triclinic InGaAl2AsPSb2 in P1
functional: DFT-r2SCAN
hole effective mass (harmonic mean over directions): 0.184 m0
maximum zone-centre vibrational frequency of the computational cell: 369.1 cm-1
mixing energy relative to InGaAl2P2Sb2 and InGaAl2As2Sb2 in the P2 structure: 0.920 meV per atom

orthorhombic Cs2NaLiMn2Te4 in C222
functional: PET-OMat-S (machine-learned potential)
remark: not the ground state
volume: 34.9 Å3/atom

orthorhombic Mg4SnSe5 in Immm
functional: DFT-PBEsol
remark: without LO-TO splitting
highest optical phonon frequency at Γ: 277 cm-1

Al3B3P4As2 in P3m1
functional: DFT-r2SCAN
average electron effective mass: 0.40 m0

monoclinic Nb10PbSi in C2/m
functional: DFT-r2SCAN
DOS near E_F (about ±0.4 eV): 0.827 states/eV per atom

hexagonal Mg2LaHgP3 in P63/mmc, under uniaxial strain of -1.2% in the [11-20] direction
functional: DFT-PBEsol
mean strain normal to the load axis: 0.385 %

hexagonal Ni6GeSi2 in P-62m
functional: HISS
remark: doubtful: it relaxed to a cell whose proportions differ from the given one's by over 8%
computed energy band gap: 0.00 eV

tetragonal ZrNiSi in P4/nmm
functional: rMS-RPBEl
formation energy from the elements: -0.88 eV/atom

orthorhombic Nb3Mn in Cmmm
functional: DFT (LDA)
DOS near E_F (about ±0.2 eV): 1.078 states/eV per atom
average Fermi velocity: 3.759 10⁵ m/s

trigonal TlBiCl6 in P312
functional: HSE06+D3
computed minimum direct band gap: 3.416 eV

Li4CdN2 in R-3m
functional: DFT (LDA)
volume: 10.3 Å3/atom

AgAu5Sn2 in I4/mmm
functional: PET-MAD-S 1.6 (machine-learned potential)
formation energy from the elements: 0.02 eV/atom

CsK2InCl6 in R3, +2% biaxial strain in the (0001) plane, other dimensions held
functional: DFT-r2SCAN
remark: without LO-TO splitting
highest optical phonon frequency at Γ: 260 cm-1

TiCu2Zn in F-43m
functional: SevenNet-0 (machine-learned potential)
bulk modulus: 147 GPa

monoclinic MgCdSeS in Cc
functional: DFT-r2SCAN
average distance from S to its 4 nearest neighbors: 2.505 Å

rhombohedral InFeB2O6 in R-3
functional: r2SCAN+rVV10
remark: not the ground state; doubtful: it includes the strain energy of another functional's geometry
formation energy from the elements: -2.25 eV/atom

tetragonal TiZn2Si in P4/mmm, biaxially strained by -1% in the (001) plane
functional: DFT (LDA)
remark: without LO-TO splitting
highest optical phonon frequency at Γ: 367 cm-1

rhombohedral MgLa2SnO6 in R-3, under uniaxial strain of +0.8% in the [0001] direction
functional: PET-OMAD-S+D3(BJ) (machine-learned potential)
remark: without LO-TO splitting
highest optical phonon frequency at Γ: 646 cm-1
observed: unstrained MgLa2SnO6 (P21/c): highest zone-centre phonon = 668.6 cm⁻¹ (powder, Raman)

monoclinic CsAlS2 in C2/c, under uniaxial strain of +0.8% in the [010] direction
functional: DFT-r2SCAN
computed energy band gap: 4.07 eV

Li4AuBr5 in R3m
functional: LDA+U+SOC
computed energy band gap: 1.04 eV

Zr4AuGaN2 in P-6m2
functional: MACE-MPA-0 (machine-learned potential)
bulk modulus: 153 GPa

monoclinic Ba2Er2O5 in C2/m
functional: DFT-PBEsol
highest spin magnetic moment among all atomic sites: 2.861 μB

cubic VOs in Pm-3m
functional: DFT-r2SCAN
volume: 13.5 Å3/atom

Ba2BiTaO6 in C2/m, +2% biaxial strain in the (100) plane
functional: DFT-HSE06
computed energy band gap: 3.51 eV
observed: Ba2BiTaO6 (R-3): band gap = 3.2 eV (film, 40 nm, optical absorption)